DFT results

Compound & Space group & System & expt. & Functional & Remark & Result \\
\hline
Hf$_4$N & Pm$\bar{3}$m & under uniaxial strain of -1.5% in the [001] direction & - & HSE03 & - & wavenumber of the lowest-lying optical phonon at the Brillouin zone centre (negative if imaginary) 90.68 cm^-1 \\
Sn$_2$CaSe$_3$ & P$\bar{3}$m1 & - & - & DFT (PBEsol) & - & volume per atom 26.4 Å^3/atom \\
thallium tetrafluoroaluminate (TlAlF$_4$) & P4/mmm & - & - & r2SCAN meta-GGA & without LO-TO splitting & top zone-centre optical mode 638 cm^-1 \\
Pt$_2$PdSb$_2$ & R$\bar{3}$m & under uniaxial strain of -1% in the [1$\bar{1}$00] direction & - & r2SCAN meta-GGA & without LO-TO splitting & top zone-centre optical mode 178 cm^-1 \\
SiGeN$_2$O & P1 & (001)-plane biaxial strain: +1.5% & - & HSE06 hybrid DFT & - & maximum first-shell bond length around silicon 1.750 Å; strain along the (001) plane normal -0.667 % \\
Ga3AlP2Sb2 & Cmm2 & +3% uniaxial strain along [001] & - & HSE06 hybrid DFT & without LO-TO splitting & top zone-centre optical mode 386 cm^-1 \\
Bi$_2$S$_2$Se & R3m & - & - & M08-SO & - & computed direct band gap 2.828 eV \\
PtPd$_3$ & I4/mmm & - & - & r2SCAN meta-GGA & - & basal-plane ρ$_e$-ph at 300 K 12.67 μΩ-cm; phonon-limited resistivity along the c axis at 300 K 14.92 μΩ-cm; electron-phonon mass enhancement parameter λ 0.473; electronic mean free path at T = 300 K 5.458 nm \\
Ga$_2$In$_2$BNP$_4$ & Cm & - & - & HISS & - & computed band gap 1.04 eV \\
Cd$_5$S$_2$Se$_2$Te & R3m & - & - & Stillinger-Weber (force field) & - & wavenumber of the lowest-lying optical phonon at the Brillouin zone centre (negative if imaginary) 39.87 cm^-1 \\
ZnBe$_3$Se$_3$Te & Pm & - & - & r2SCAN meta-GGA & - & hole conductivity effective mass (directional harmonic mean) 0.365 m_0 \\
GeSi$_5$ & I$\bar{4}$m2 & under uniaxial strain of -0.8% in the [001] direction & - & rev-vdW-DF2 & - & strain energy 0.488 meV atom⁻¹; longitudinal stress in uniaxial tension (+) or compression (−) -0.916 GPa \\
Ti$_2$S & P6$_3$/mmc & - & - & DFT (PBEsol) & - & B$_0$ 136 GPa \\
Ti$_2$CN & P6$_3$/mmc & - & - & DFT (PBEsol) & - & basal-plane ρ$_e$-ph at 300 K 25.84 μΩ-cm; phonon-limited resistivity along the c axis at 300 K 37.94 μΩ-cm; electron-phonon mass enhancement parameter λ 0.554; electronic mean free path at T = 300 K 4.112 nm \\
monoclinic gallium oxide & - & (001)-plane biaxial strain: -1.5% & - & GFN1-xTB (tight binding) & - & strain energy 3.982 meV atom⁻¹; mean in-plane stress σ$_∥$ (positive = tensile) -3.897 GPa \\
SBr & Aea2 & at 4 GPa & - & DFT-LDA & doubtful: it relaxed to a cell whose proportions differ from the given one's by over 8%; without LO-TO splitting & top zone-centre optical mode 544 cm^-1 \\
SrLi2 & P6/mmm & - & - & HSE06 hybrid DFT & - & computed band gap 0.00 eV \\
GaAl$_2$Cd$_3$Ir$_6$ & Cmmm & - & - & r2SCAN+SOC & - & average DOS within approximately ±0.4 eV of the Fermi level 0.429 states/eV per atom; alloy formation enthalpy from the P4/mmm parent compounds Ir$_2$CdAl and Ir$_2$CdGa 1.045 meV atom⁻¹ \\
SnGeSb2S5 & R3m & - & - & r2SCAN+rVV10 & - & volume per atom 24.2 Å^3/atom \\
AlTlCu$_2$S$_4$ & I$\bar{4}$2m & - & - & PET-OMAD-S (machine-learned potential) & - & B$_0$ 74 GPa \\
Zr3CuAu2Ga3Sn3 & P-1 & -2% biaxial strain in the (010) plane & - & DFT (PBEsol) & - & volume per atom 18.1 Å^3/atom \\
Al$_4$In$_3$As$_7$ & R3m & - & - & r2SCAN+D3(BJ)-ATM & - & volume per atom 24.9 Å^3/atom \\
SnS & P63mc & - & SnS (Pnma): volume 24.31 Å³/atom (diffraction) & rVV10 & - & volume per atom 27.6 Å^3/atom \\
TiZrS3Se & Cm & - & - & HSE06 hybrid DFT & - & computed direct band gap 0.982 eV \\
VH$_4$O$_2$BrCl & Cm & - & - & PBEsol+DMFT & not the ground state & maximum long-time d-shell magnetic moment in the paramagnetic phase 2.965 μB; largest unscreened (instantaneous) d-shell local moment 3.041 μB \\
Sc3Zr & P4/mmm & - & - & r2SCAN meta-GGA & - & enthalpy of formation 0.04 eV/atom \\
HgMgTe$_2$ & P$\bar{4}$m2 & (001)-plane biaxial strain: +1% & - & BLYP & - & volume per atom 38.0 Å^3/atom \\
BaAl2O4 & Ama2 & -1% biaxial strain in the (001) plane & - & DFT (PBEsol) & without LO-TO splitting & top zone-centre optical mode 932 cm^-1 \\
In3Ga3Sb5As & P3m1 & - & - & rev-vdW-DF2 & - & computed band gap 0.00 eV \\
CdCaSi$_2$N$_4$ & I$\bar{4}$ & cell parameters taken from CaZnSi$_2$N$_4$ & - & r2SCAN meta-GGA & - & wavenumber of the lowest-lying optical phonon at the Brillouin zone centre (negative if imaginary) 156.3 cm^-1; relative permittivity ε$_r$ (electronic contribution, averaged over directions) 4.954; long-wavelength refractive index n$_∞$ averaged over polarisation directions 2.226 \\
Na4PdPtSe4 & Cm & - & - & r2SCAN+D3(BJ) & - & computed band gap 0.84 eV \\
lithium zinc arsenide (LiZnAs) & P4/nmm & - & - & PET-MAD-S 1.6 (machine-learned potential) & - & volume per atom 17.2 Å^3/atom \\